With PBEsol+U, we obtain for scheelite-type CaMoO4 (I41/a) a cell volume per atom of 12.7 Å³ per atom. When it is measured, the volume is 12.99 Å³/atom (298 K, diffraction).
Calculations on MnCu₂SiSe₄ (I-42m, tetragonal) with SevenNet-0 (machine-learned potential) yield a frequency of the lowest Γ-point optical mode (negative values denote imaginary frequencies) of 50.19 cm^-1.
With r²SCAN, we obtain for Au₉Ni₂Li (P-3m1, trigonal) (remark: without LO-TO splitting) a highest-frequency Γ mode without LO–TO splitting of 297 cm^-1.
With r²SCAN, we obtain for CuNiSr₂As₂ (P-6m2, hexagonal) (remark: doubtful: two programs disagree under PBEsol) a c-axis resistivity–mean free path product of 317.1 10⁻¹⁶ Ω m².
Calculations on AlLa2 (P4/mmm) (on the lattice of MgLa2) with AM05 yield an electronic DOS in a window of about ±0.2 eV centered on the Fermi energy of 1.122 states/eV per atom.
Calculations on CdMgSSe (P3m1, trigonal) (+1% biaxial strain in the (0001) plane) with r²SCAN (remark: without LO-TO splitting) yield a highest-frequency Γ mode without LO–TO splitting of 329 cm^-1.
With DFT-LDA, we obtain for TaSi₃Ge₄ (Pm, monoclinic) an electronic DOS in a window of about ±0.2 eV centered on the Fermi energy of 0.518 states/eV per atom.
With r2SCAN+SOC, we obtain for AlRh₄Ti₅ (P4/mmm, tetragonal) a cell volume per atom of 15.0 Å³ per atom.
With OFR2, we obtain for Cu₂VZrGe₄ (P4mm, tetragonal) (remark: doubtful: it includes the strain energy of another functional's geometry) an E_f of -0.30 eV atom⁻¹.
With DFT-LDA, we obtain for L10 CuPd (P4/mmm, tetragonal) an energy relative to the CsCl-type phase of 1.16 meV atom⁻¹.
Calculations on InCoSc₂ (P4/mmm, tetragonal) (-1.5% biaxial strain in the (100) plane, other dimensions held) with v2-sregTM yield a net magnetic moment μ of 0.22 Bohr magnetons per atom.
Calculations on NbSrF₇ (P2₁/m, monoclinic) with r²SCAN yield a cell volume per atom of 13.1 Å³ per atom.